Crystal, Symmetry, System, Functional, Cell volume per atom [Å³/atom], measured
ordered GaTe0.75S0.25, P3m1, -, PBE+D3(BJ), 28, -
La2YAlO6, P3m1, -, SevenNet-l3i5 (machine-learned potential), 14, -
Ti2Pt, Immm, -, PET-MAD-S 1.6 (machine-learned potential), 17, -
purple plague (Al2Au), Fm-3m, "ε_[111] = -1%, uniaxial", optB88-vdW, 19, unstrained Al2Au (Fm-3m): volume 18.00 Å³/atom (diffraction)
Co3Ti3Ge2Si, P-6, "ε_[1-100] = +3.6%, uniaxial", MACE-MPA-0 (machine-learned potential), 14, -
Ni2CoRu, Cc, "ε_[100] = +2.4%, uniaxial", PBE, 12, -
Ge2Ga2S5, P-3m1, -, rev-vdW-DF2, 19, -
AlW3, Immm, "ε_[001] = +3.6%, uniaxial", r2SCAN+rVV10, 16, -
TiO2-II, Pbcn, (100) in-plane biaxial strain of -0.75%, PBE, 10, unstrained TiO2 (P42/mnm): volume 10.40 Å³/atom (diffraction)
In5P2As2Sb, Imm2, -1.5% biaxial strain in the (001) plane, PET-OMAD-S+D3(BJ) (machine-learned potential), 27, -
ordered CuGa0.5Al0.5O2, P-3m1, -, r2SCAN, 10, -
rock-salt RbCl, -, external pressure of 6 GPa, MACE-MPA-0 (machine-learned potential), 29, RbCl (Fm-3m) at ambient pressure: volume 35.60 Å³/atom (diffraction)
cubic VC, -, -, PBE, 9, volume 9.14 Å³/atom (diffraction)
MoNi3, Pmmn, -, LDA, 11, volume 11.90 Å³/atom (diffraction)
PbSnO2, P4mm, +2% uniaxial strain along [001], PBE+D3(BJ), 19, -
cubic BaSnO3, Pm-3m, -, PBE, 15, volume 13.87 Å³/atom (diffraction)
Zr3Mo2AlN6, P3m1, -, SevenNet-l3i5 (machine-learned potential), 11, -
CrAu2TlF6, Fm-3m, -, PBE+U, 17, -
VSO5, Pnma, -, PBE, 13, "volume 11.70 Å³/atom (292 K, diffraction)"
zinc-blende AlP, F-43m, -, LDA, 20, -
InNiFeLa2, Pbam, -, PBE, 23, -
tiemannite (HgSe), -, -, Stillinger-Weber (force field), 28, volume 28.15 Å³/atom (diffraction)
MgZnO2, R-3m, -1% uniaxial strain along [1-100], rigid-ion Morse (force field), 9, -
h-MgO, P63/mmc, -, LDA, 11, "MgO (Fm-3m): volume 9.31 Å³/atom (296 K, diffraction)"